DFT results

At the PET-OMat-S (machine-learned potential) level, a (001)-oriented surface of CoCr2Se4 (cobalt chromium selenide) (C2/m) (16.3 Å thick film) shows a surface energy of 1.0 J/m2.
At the hybrid DFT (HSE06) level, As1 Ru1 Sb1 (P2_1/c) shows a calculated band gap of 0.7 eV.
According to TASK, a sheet of HfZrSnS6 (hafnium zirconium tin sulfide) (R3) (2L) has a calculated smallest direct gap of 1.893 eV.
According to hybrid DFT (HSE06), the (100) surface of CrSnO4 (I-4m2) (7.6 Å film) has an electron affinity of 4.8 eV.
According to hybrid DFT (HSE06), Au1 Ca1 In4 Ir1 Sr1 (P1) has a calculated band gap of 0.0 eV.
At the hybrid DFT (HSE06) level, ordered Zn0.625Cd0.375S0.25Se0.5Te0.25 (Cm) shows a formation energy of -0.7 eV/atom.
According to DFT (LDA), the point defect O_i^0 in Ca2RhPt3 intermetallic (R-3m) (relative to the pure elements, supercell of 24 atoms) (remark: doubtful: it includes the strain energy of another functional's geometry) has a formation energy of -1.5 eV.
According to r2SCAN+rVV10, a (010)-oriented surface of ordered In1.5Al0.5NAs (Cm) (5.5 Å thick film) has an electron affinity of 4.4 eV.
At the PET-MAD-S 1.6 (machine-learned potential) level, a neutral Zn vacancy in Pt6ZnSb (Fm-3m) (32-atom cell, from the pure elements) shows a formation energy of 2.1 eV.
According to BEEF-vdW, the (010) surface of BaMgF4 (Cmc21) (7.3 Å film) has an electron affinity of 2.0 eV.
According to hybrid DFT (HSE06), Ru2Ni2Cu intermetallic (P-3m1) has a volume of 12 Å³/atom.
According to PET-MAD-S 1.6 (machine-learned potential), TiIr3 intermetallic (P6_3/mmc) has a volume of 14 Å³/atom. As measured, TiIr3 (Pm-3m) has a volume of 14.36 Å³/atom (diffraction).
According to hybrid DFT (HSE06), a neutral S vacancy in CdHgSSe (Pmn21) (32-atom cell, from the pure elements) has a formation energy of 1.8 eV.
According to r2SCAN+SOC, a (110)-oriented surface of CaY8 intermetallic (I4/mmm) (7.5 Å thick film) has a density of states within about 0.2 eV of the Fermi level of 2.163 states/eV per atom.
At the DD-r2SCANH level, the point defect In_Hg in Li2HgBr4 (lithium mercury bromide) (P-42m) (1 out of 4) shows a calculated widest gap near the Fermi level of 2.522 eV, a calculated gap between filled and empty levels of 1.742 eV, a net spin moment of the cell of 1 μB and a largest spin moment on one atom of 0.339 μB.
According to hybrid DFT (HSE06), LaZnPO (P4/nmm) has a calculated smallest direct gap of 1.478 eV. Experimentally, LaZnPO (P4/nmm) has a band gap of 1.5 eV (approximate).